Calculated properties

1. Sr4Nb2O9 in P-3c1, (0001) face: r2SCAN surface energy 0.62 J/m2
2. Ba8Gd4Cu12O27 in C2/m: r2SCAN+U ρ 6.86 g/cc, energy relative to competing phases 9 meV atom⁻¹, DOS at the Fermi level 0.12 per eV per atom
3. Ba3Fe2Ge4O14 in C2: r2SCAN+U B_0 91 GPa
4. Zr4NiGe in P4/mcc: r2SCAN site magnetic moment (max.) 0.04 μB, μ_0M 0.03 T, magnitude of the spin polarization at the Fermi level 12 %
5. ZnCN2 in I-42d: PBE0 computed electronic band gap 5.60 eV [measured: band gap = 4.32 eV (indirect gap)]
6. Pt3Si2 in Cmcm: r2SCAN, from the Fermi surface mean intraband plasma frequency 5.57 eV
7. ZrNb3 in Immm, (112) face: r2SCAN electron work function 4.35 eV
8. CuCrSe2 in R3m: HSE06 (remark: without scattering by spins) BTE-calculated a-axis lattice thermal conductivity κ_L at T = 300 K at the HSE06 level 2.42 W m-1 K-1, κ_ph,b (300 K, HSE06 BTE) 2.42 W m-1 K-1, HSE06 lattice thermal conductivity κ_lat in the c direction at 300 K from the phonon Boltzmann equation 1.64 W m-1 K-1, isotopically pure mean κ_L at 300 K (HSE06, BTE) 2.17 W m-1 K-1, HSE06 BTE lattice thermal conductivity κ_L in the best-conducting direction at 300 K 2.42 W m-1 K-1